Calculated properties

Crystal & Space group & Case & Theory & Remark & Result & experimental value \\
\hline
InMnF3 & C2/m & (100) surface, 16.2 Å film & r²SCAN+rVV10 & not the ground state & magnetic moment 1.00 μ_B/atom & - \\
InAl4N4As & I-4 & - & r2SCAN meta-GGA & - & effective mass of electrons 0.23 mₑ & - \\
NbAuAl2 & P4/mmm & Al_Nb (q = 0), 32-atom cell, from the pure elements & SevenNet-0 (machine-learned potential) & - & defect formation enthalpy ΔHf 1.08 eV & - \\
AuCu2 & I4/mmm & Ag_Au, 20% Ag & MVS & - & electronic DOS in a window of about ±0.4 eV centered on the Fermi energy 0.271 states/eV per atom & - \\
CoTi2S4 & C2/m & (010) surface, 5.0 Å film & DFT (PBEsol) & - & electronic DOS in a window of about ±0.2 eV centered on the Fermi energy 0.641 states/eV per atom; spin polarisation near the Fermi level -28.64 %; maximum site-projected spin moment 1.380 Bohr magnetons & - \\
SrAgP & P6_3/mmc & (11-20) slab, 6.5 Å film & DFT-LDA & doubtful: it includes the strain energy of another functional's geometry & surface formation energy 1.23 J/m^2 & - \\
Li2Ag2TiS4 & I-42m & Sb substituting for Ti, 1 in 4 & HSE06 hybrid DFT & - & substitution energy E_sub 5.84 eV & - \\
Al2C & P63/mmc & (10-10) surface, 13.5 Å film & MS-B86bl & doubtful & work function Φ 3.24 eV & - \\
H6CoN2Cl2 & Imma & - & DFT (PBEsol) & - & maximum site-projected spin moment 0.873 Bohr magnetons & - \\
ScTeI & P3m1 & neutral Te vacancy, 27-atom cell & r²SCAN+D3(BJ) & - & mean radial shift ⟨Δr⟩ of the defect's first neighbours (negative if inward) 0.150 Å; largest host-atom relaxation distance 0.159 Å & - \\
Ni2Cu & I4_1/amd & (0 0 1) slab, 5.2 Å film & r2SCAN meta-GGA & - & work function Φ 4.86 eV & - \\
Hf5Ru4Zn & P4/mmm & (101) surface, 12.6 Å film & rMS-RPBEl & - & work function Φ 3.62 eV & - \\
Ga5AlN5As & P3 & - & revTPSS & - & 50th-percentile optical transition energy 5.873 eV & - \\
AgAlSSe & I212121 & Mg substituting for Al, 1 in 8 & HSE06 hybrid DFT & doubtful & net spin magnetisation per cell 0.993 Bohr magnetons & - \\
Ca8PtIn2 & P-1 & Sn_In, 1 in 6 & r²SCAN+SOC & - & electronic DOS in a window of about ±0.4 eV centered on the Fermi energy 0.626 states/eV per atom & - \\
CsCrTe2 & R-3m & (11-20) slab, 6.2 Å film & DFT (PBEsol) & - & maximum site-projected spin moment 3.280 Bohr magnetons & - \\
Ca2RhAl3 & R-3m & Rh_Al (q = 0), 24-atom cell & DFT-LDA & - & electronic DOS in a window of about ±0.4 eV centered on the Fermi energy 0.570 states/eV per atom & - \\
Cu5Al4 & I4/mmm & (1 1 0) slab, 11.1 Å film & r²SCAN+rVV10 & - & electronic DOS in a window of about ±0.2 eV centered on the Fermi energy 0.383 states/eV per atom & - \\
LaY3Bi2AsTe & C2/m & - & HSE06 hybrid DFT & - & V/N 30.2 A^3/atom & - \\
SrScHfPt2 & I-4m2 & (1 0 0) slab, 4.5 Å film & DFT (PBEsol) & - & surface formation energy 1.28 J/m^2 & - \\
Hg3SSe2 & Cc & (010) surface, 19.3 Å film & DFT-LDA & doubtful: it includes the strain energy of another functional's geometry & surface formation energy 0.34 J/m^2 & - \\
TiMo8 & C2/m & (1 0 0) slab, 6.0 Å film & r2SCAN meta-GGA & - & surface formation energy 3.33 J/m^2 & - \\
ScAlTa2O8 & Cmmm & (010) surface, 10.1 Å film & HSE06 hybrid DFT & - & ionisation energy 8.02 eV & - \\
rocksalt InAs & Fm-3m & - & r2SCAN meta-GGA & - & electronic DOS in a window of about ±0.4 eV centered on the Fermi energy 0.461 states/eV per atom & - \\
NaAg3HfS4 & P-43m & V_Hf (q = 0), 36-atom cell & AM05 & - & net spin magnetisation per cell 2.093 Bohr magnetons; maximum site-projected spin moment 0.302 Bohr magnetons & - \\
Co6HfZrTiSi6 & Fmm2 & - & HSE06 hybrid DFT & doubtful: it includes the strain energy of another functional's geometry & formation energy referenced to the Fmmm phases of Co6HfZr2Si6 and Co6HfTi2Si6 2.147 meV/atom & - \\
MgHf4InC2 & P-6m2 & Sn_In, 1 in 4 & r2SCAN meta-GGA & - & electronic DOS in a window of about ±0.4 eV centered on the Fermi energy 0.414 states/eV per atom & - \\
KPrS2 & R-3m & (11-20) slab, 4.1 Å film & DFT (PBEsol) & doubtful: differences from other cells or methods may come from unequal k-meshes, smearings or other settings & maximum site-projected spin moment 1.953 Bohr magnetons & - \\
Mg3NiO4 & Cmmm & - & OFR2 & - & magnetic moment 0.25 μ_B/atom & - \\
Fe3Co5Pd2 & P3m1 & - & EAM (force field) & - & isotropic shear modulus μ (Hill approximation) 49.06 GPa; VRH-averaged elastic modulus E 133.5 GPa; c11 229.2 GPa; c12 150.0 GPa; c13 102.1 GPa; c33 268.8 GPa & - \\
KGdS2 & R-3m & - & HSE06 hybrid DFT & - & calculated largest gap near EF 2.907 eV; calculated electronic gap between occupied and empty levels 2.907 eV; maximum site-projected spin moment 7.014 Bohr magnetons & KGdS2 (R-3m): band gap = 3.76 eV (doped, band edge in photoluminescence excitation) \\
SmScSi & I4/mmm & (0 0 1) slab, 7.8 Å film & HSE06 hybrid DFT & - & magnetic moment 2.01 μ_B/atom & - \\